Task: estimate the GGA-PBE result for RuPtPdNi [Pmmm, orthorhombic] (fixed FePtPdNi cell).
Answer: DOS within ~0.2 eV of EF 1.495 states/eV per atom, average Fermi velocity 3.011 10⁵ m/s and largest local magnetic moment (spin contribution) 0.000 μ_B

Task: estimate the MEAM (force field) result for Fe7Co [Cmmm, orthorhombic].
Answer: cell volume per atom 11.7 Å³ per atom

Task: estimate the SevenNet-l3i5 (machine-learned potential) result for CuAu-ordered GaAs0.5Sb0.5.
Answer: polycrystalline shear modulus in the Voigt-Reuss-Hill approximation 23.36 GPa, E_Hill 60.38 GPa, elastic modulus C11 82.66 GPa, elastic modulus C12 26.62 GPa, elastic modulus C13 36.39 GPa and elastic modulus C33 71.85 GPa

Task: estimate the GFN1-xTB (tight binding) result for ordered Zr0.25Ti0.75O2 [C222, orthorhombic].
Answer: computed E_gap 1.73 eV

Task: estimate the PW91 result for Ti12In2TlSn [P-6m2] (+2.25% uniaxial strain along [0001], other dimensions held) (remark: doubtful: it includes the strain energy of another functional's geometry).
Answer: E_strain -5.346 meV/atom

Q: What does PET-MAD-S 1.6 (machine-learned potential) give for ordered In0.5Ga0.5P0.625As0.375 [P1, triclinic]?
A: The polycrystalline shear modulus in the Voigt-Reuss-Hill approximation is 36.52 GPa, the E_Hill is 92.56 GPa, the E_rel (reference: Cm ordering, 50% unlike pairs) is -2.411 meV/atom, the Hill-averaged Poisson ratio is 0.267, the Vickers hardness (empirical model) is 5.514 GPa and the vL (polycrystal) is 4.861 km s⁻¹.

Task: estimate the GFN1-xTB (tight binding) result for ordered WTiS1.5Se2.5 [P3m1, trigonal].
Answer: computed E_gap 0.00 eV

Q: What does HSE06+D4 give for Ga3PAs2 [Imm2, orthorhombic]?
A: The computed E_gap is 1.48 eV.

Q: What does GGA-PBEsol give for LaAsP2 [C2/m, monoclinic] ((010) biaxial strain, ε = -3%)?
A: The DOS within ~0.2 eV of EF is 0.342 states/eV per atom, the E_strain is 17.07 meV/atom and the mean in-plane stress σ∥ (positive = tensile) is -4.525 GPa.

Task: estimate the vdW-DF-cx result for AgCuAu2Sn2 [Immm, orthorhombic] ((010) biaxial strain, ε = +2%) (remark: doubtful: it relaxed to a cell whose proportions differ from the given one's by over 8%).
Answer: cell volume per atom 19.4 Å³ per atom

Q: What does GGA-PBEsol give for tungsten mononitride [P63mc, hexagonal] (shear strain of +4.5% between the [0001] and [1-100] directions)?
A: The DOS within ~0.2 eV of EF is 0.673 states/eV per atom, the average Fermi velocity is 3.786 10⁵ m/s, the E_strain is 4.653 meV/atom and the shearing stress is 2.782 GPa.

Task: estimate the HSE03 result for ordered In0.5Ga0.5Te0.5Se0.5 [Ima2, orthorhombic] (+2% strain applied along the [100] axis) (remark: doubtful: the gap is so narrow that the bands may be crossed or inverted).
Answer: computed E_gap 0.11 eV

Task: estimate the GGA-PBE result for copper monoxide [P42/mmc, tetragonal].
Answer: DOS within ~0.2 eV of EF 0.564 states/eV per atom, average Fermi velocity 2.918 10⁵ m/s, polycrystalline shear modulus in the Voigt-Reuss-Hill approximation 16.35 GPa, E_Hill 47.23 GPa, elastic modulus C11 193.8 GPa and elastic modulus C12 74.60 GPa
Experiment gives CuO (C2/c) a shear modulus of 47 GPa (polycrystal, measured elastic data extrapolated to full density) and a Young's modulus of 125 GPa (polycrystal, measured elastic data extrapolated to full density).

Q: What does GGA-PBEsol give for CuPt-ordered GaAlAs2 [R3m] (+1.2% uniaxial strain along [0001])?
A: The lowest zone-center optical phonon frequency (negative if imaginary) is 64.27 cm^-1.

Q: What does SevenNet-0 (machine-learned potential) give for PbCaZr2O6 [R3m]?
A: The cell volume per atom is 15.0 Å³ per atom.

Q: What does r²SCAN give for RbN2 [I4/mmm] (-1.5% biaxial strain in the (100) plane)?
A: The DOS within ~0.2 eV of EF is 0.633 states/eV per atom, the average Fermi velocity is 3.436 10⁵ m/s, the E_strain is 1.538 meV/atom and the mean in-plane stress σ∥ (positive = tensile) is -0.741 GPa.

Task: estimate the PBE0@PBE result for Sn3N4 [I-43d].
Answer: computed E_gap 1.26 eV
In the lab, Sn3N4 (Fd-3m) shows a band gap of 1.6 eV (powder, soft X-ray absorption and emission spectroscopy).

Task: estimate the GGA-PBE result for NaLaPb2O6 [Amm2, orthorhombic] (remark: doubtful).
Answer: DOS within ~0.2 eV of EF 0.038 states/eV per atom

Q: What does PBE+D3(BJ) give for 4H-metallic silver [P63/mmc, hexagonal] (shear strain of +1.5% between the [0001] and [11-20] directions)?
A: The computed E_gap is 0.00 eV.
In experiments on unstrained Ag (Fm-3m), the band gap is 0 eV (a metal, no gap).

Q: What does GGA-PBEsol give for Ge3Bi2Se3Te3 [C2/m, monoclinic]?
A: The DOS within ~0.4 eV of EF is 0.233 states/eV per atom.

Q: What does GGA-PBE give for willemite-II trisilicon tetranitride [I-43d, cubic] ((111) plane strained biaxially by +2.4%, remaining dimensions unchanged)?
A: The computed min. direct gap is 3.789 eV.
As measured, unstrained Si3N4 (c (cubic), Fd-3m) has a band gap of 4.8 eV.

Task: estimate the GGA-PBEsol result for Ba2TiSnO6 [P4/mmm] (+3% biaxial strain in the (110) plane) (remark: doubtful).
Answer: E_strain 21.49 meV/atom

Q: What does LDA give for Ge2SiN4 [P21/m] (+0.75% biaxial strain in the (001) plane)?
A: The cell volume per atom is 11.4 Å³ per atom.

Q: What does r²SCAN give for FeB2 [Pnma]?
A: The a-axis lattice constant is 4.792 Å, the b-axis length is 4.782 Å, the c-axis length is 3.715 Å, the ρ_calc is 6.043 g/cm3, the mean nearest-neighbour distance is 1.828 Å and the minimum distance from B to its nearest neighbors is 1.733 Å.